tantalum pentoxide [Pmmn, no. 59], (010) surface, thickness t = 13.0 Å; AM05; calculated band gap 0.9 eV [experimental value: bulk Ta2O5 (Amm2): band gap = 4.0 eV (powder, diffuse reflectance)]